Simulation summary

Crystal  Space group  Case  Functional  Result  experimental value
SnS2  P-3m1  temperature: 300  Boltzmann equation in PET-MAD, on a structure that the potential relaxed and DFT didn't  average lattice thermal conductivity at 300 K from the Boltzmann transport equation with a machine-learned potential 10.06 W/mK; lattice thermal conductivity along the most conductive direction at 300 K from the Boltzmann transport equation with a machine-learned potential 14.88 W/mK; lattice thermal conductivity along the least conductive direction at 300 K (BTE, machine-learned potential) 0.41 W/mK; κph anisotropy ratio (max/min, 300 K, MLFF + BTE) 36.31; κL,avg (300 K, isotopically pure, BTE, MLIP) 10.22 W/mK; mean frequency-normalised phonon linewidth at 300 K from MLIP-based Boltzmann transport 2.20 %  -
ordered CuIn1.5Ga0.5  P-4m2, tetragonal  -  PBEsol  bulk modulus 74 GPa  -
lithium rhodium oxide (LiRhO2)  Fd-3m, cubic  -  r2SCAN  magnetic moment 0.00 μB per atom  -
MnGaN2  Pna21  -  r2SCAN  highest magnetic moment on any atom 3.15 μ_B; volume magnetization μ0M 0.00 T; energy by which FM order is favored over the best competing order -27 meV per magnetic atom  -
LuNiZnGe2  I-4m2  (116) surface, no spin  PBEsol  work function φ 4.14 eV  -
calcium lead selenide (CaPb4Se5)  I4/m, tetragonal  temperature: 300  r2SCAN+rVV10  r2SCAN Boltzmann-transport lattice thermal conductivity κl along the best-conducting direction at 300 K 1.60 W/mK; isotopically pure average lattice thermal conductivity at 300 K (r2SCAN, BTE) 1.49 W/mK; τ_4ph⁻¹/τ_tot⁻¹ for heat-carrying modes (r2SCAN-BTE, T = 300 K) 10.7 %; phonon MFP at 50% of cumulative κL at 300 K from the Boltzmann transport equation with r2SCAN 26.9 nm; BTE-calculated LTC along the a axis at 300 K using r2SCAN 1.43 W/mK; lattice thermal cond. κ_latt ∥ b (T = 300 K, r2SCAN, Boltzmann eq.) 1.43 W/mK  -
LiNbO2  P63/mmc  -  r2SCAN+rVV10  cell volume per atom 9.4 Å^3/atom  volume = 9.66 Å³/atom (diffraction)
Na3IrB  P4/nmm  -  r2SCAN  mean interband contribution to Im ε between 800 and 2500 nm 3.7; ⟨σ_abs⟩/V over the 700–1350 nm band for a small sphere in H₂O 11.6 μm² per μm³; ⟨σ_abs⟩/V over the 400–700 nm band for a small sphere in H₂O 62.4 μm² per μm³  -
LiIn2PTe2  I-4m2, tetragonal  (001)-oriented surface  r2SCAN+rVV10  valence band maximum below the vacuum level 4.37 eV  -
actinium carbide (AcC2)  I4/mmm, tetragonal  -  r2SCAN  shear modulus G 38 GPa; Young modulus 100 GPa  -
Gd-Mn-Ni-Cu compound GdMnNi3Cu  R3m, rhombohedral  -  r2SCAN  ΔEf -0.25 eV atom⁻¹  -
LiBiSiS4  P4/nnc, tetragonal  -  r2SCAN  magnetic moment 0.00 μB per atom  -
ordered Bi2W0.5Mo0.5O6  P21, monoclinic  -  r2SCAN, an upper bound  E_nonpolar − E_polar 7.2 meV per atom; energy barrier for polarization reversal 40.8 meV per atom  -
anatase HfO2  -  (213)-oriented surface  r2SCAN  surface energy 1.35 J m-2  -
zinc bismuth antimonide (Zn2BiSb3)  P21/c, monoclinic  -  r2SCAN  magnetic moment 0.00 μB per atom  -
indium telluride (InTe3)  Cmcm, orthorhombic  -  r2SCAN+rVV10, from the Fermi surface  mean plasma energy ħω_p 5.81 eV  -